| compound | space group | case | theory | remark | result | lab value |
|---|---|---|---|---|---|---|
| WMo2S2Se2Te2 | P3m1 | (0001) in-plane biaxial strain of -3%, no out-of-plane cell relaxation | PBE0 | - | calculated smallest direct gap 1.499 eV | - |
| Zr2PtS4Se2 | Cm | - | PET-MAD-S 1.6+D3(BJ) (machine-learned potential) | - | lowest optical phonon at the zone centre (negative if imaginary) 44.91 cm⁻¹ | - |
| CuCa2GaTe4 | I-42m | - | r2SCAN meta-GGA | - | mean electron effective mass 0.20 m_e | - |
| In2AlPAs2 | Pm | - | r2SCAN meta-GGA | - | lattice constant a 7.211 Å; lattice constant b 4.166 Å; lattice constant c 10.23 Å; density 4.729 g/cm³; mean distance to the nearest neighbour 2.502 Å; β of the conventional cell 90.04 ° | - |
| InGa2NSb2 | Cm | - | PET-OMat-S (machine-learned potential) | - | volume 24.1 Å³/atom | - |
| ramsdellite TiO2 | Pnma | +2.4% [001] uniaxial strain | PET-OMat-S (machine-learned potential) | - | volume 11.9 Å³/atom | unstrained TiO2 (Pnma): volume = 11.43 Å³/atom (diffraction) |
| MnPt4Zn | P4/mmm | - | HSE06 hybrid DFT | not the ground state | elastic constant C13 162.9 GPa; elastic constant C33 275.1 GPa; elastic constant C44 83.00 GPa; largest spin moment on one atom 4.344 μB; Poisson's ratio (Hill average) 0.332; longitudinal speed of sound in a polycrystal 4.295 km/s | - |
| LaCr2Si2 | I4/mmm | -1.6% [110] uniaxial strain | DFT (PBEsol) | - | mean transverse strain 0.362 % | - |
| Cu3InSn3Bi | Pmm2 | - | DFT (PBEsol) | - | formation energy 0.12 eV/atom | - |
| Mn2SiGe | P2_1 | - | r2SCAN meta-GGA | doubtful | volume 12.6 Å³/atom | - |
| Ge2Bi2S2Te3 | R3m | +1.6% biaxial strain in the (0001) plane | r2SCAN+rVV10 | - | volume 28.7 Å³/atom | - |
| IrSe2 | R-3m | - | HSE06+D3(BJ) | - | calculated band gap 0.00 eV | IrSe2 (Pnma): optical gap = 1.0 eV (300 K, direct, approximate) |
| SrVF6 | R-3m | FM ordering | B3LYP | - | net magnetic moment 0.12 μB/atom | - |
| ZnY2GeN4 | I-42m | - | B1WC | - | calculated band gap 1.84 eV | - |
| zinc-blende MgSe | F-43m | -1.5% biaxial strain parallel to (001) | DFT (PBEsol) | - | onset of strong absorption (10 per μm) 3.843 eV; reflectance at 589 nm 17.62 %; refractive index at 589 nm 2.447; extinction coefficient at 589 nm 0.000; refractive index at 193 nm 2.405; extinction coefficient at 193 nm 1.500 | unstrained MgSe (halite type, Fm-3m): refractive index = 2.48 (at 589 nm) |
| Cu2AuTe6 | P-31m | on the lattice of Pd2AuTe6 | DFT (PBEsol) | - | density of states within about 0.2 eV of the Fermi level 0.511 states/eV per atom | - |
| HfTa3W4 | P4/mmm | - | PET-OMat-S (machine-learned potential) | - | volume 17.4 Å³/atom | - |
| Ca3V2O8 | C2/m | - | GW (G₀W₀@r2SCAN) | - | calculated smallest direct gap 5.999 eV | Ca3V2O8 (R3c): band gap = 3.55 eV (powder, UV-vis diffuse reflectance) |
| FeWSe4 | P2/c | - | DFT (PBEsol) | - | density of states within about 0.4 eV of the Fermi level 0.580 states/eV per atom | - |
| C8H10Se4 | P21 | - | r2SCAN+D3(BJ) | - | volume 12.4 Å³/atom | - |
| RhPd3 | Pmmn | in the unit cell of RhNi3 | r2SCAN meta-GGA | - | density of states within about 0.2 eV of the Fermi level 1.670 states/eV per atom; shear modulus (Hill average) 128.6 GPa; Young's modulus (Hill average) 361.7 GPa; Poisson's ratio (Hill average) 0.406; longitudinal speed of sound in a polycrystal 7.303 km/s; transverse speed of sound in a polycrystal 2.905 km/s | - |
| In3AlGa2P3Sb3 | P31m | P31m ordered phase, 33% dissimilar pairs | r2SCAN meta-GGA | - | energy relative to the P31m order with 67% unlike pairs -0.255 meV/atom | - |
| zinc-blende CdS | F-43m | - | mTASK | - | mean electron effective mass 0.22 m_e | CdS (wurtzite, P63mc): electron mass = 0.208 m_e |
| C5H5NSe3 | P-1 | on the lattice of C5H5NTe3 | HISS | - | calculated band gap 1.71 eV | - |
| Pd5P | C2/m | - | DFT (PBEsol) | - | density 10.94 g/cm³; mean distance to the nearest neighbour 2.350 Å; lattice constant a 5.450 Å; lattice constant b 7.775 Å; lattice constant c 8.252 Å; β of the conventional cell 102.2 ° | - |
| Hf3Sc3CoSb2 | P-62m | - | PBEsol+DMFT | - | largest lasting moment of a d shell in the paramagnet 0.182 μB; largest instantaneous moment of a d shell 1.457 μB; mass enhancement of the quasiparticles 1.048 | - |
| HFeOSe | Pm | -3% biaxial strain parallel to (010) | r2SCAN meta-GGA | - | density of states within about 0.2 eV of the Fermi level 0.187 states/eV per atom; largest spin moment on one atom 3.831 μB; energy relative to the unstrained cell 6.258 meV/atom; mean in-plane stress, positive in tension -2.432 GPa | - |
| Hf2Ti2NbN5 | R-3m | - | HSE06 hybrid DFT | - | formation energy -1.64 eV/atom | - |
| PdN2F14 | I4/m | +1.5% biaxial strain parallel to (001) | rev-vdW-DF2 | - | energy relative to the unstrained cell 0.294 meV/atom; mean in-plane stress, positive in tension 0.290 GPa | - |
| HfSnPt2S8 | P2/m | - | r2SCAN+rVV10 | - | calculated smallest direct gap 1.378 eV | - |
| Ba3ZrTi2O9 | Amm2 | +1% biaxial strain in the (001) plane | DFT (PBEsol) | - | longest distance from Ti to its first shell of neighbours 2.052 Å; strain normal to the (001) plane -0.601 % | - |
| RuPt2Ni2Si5 | P4mm | - | TM | - | density of states within about 0.2 eV of the Fermi level 0.366 states/eV per atom | - |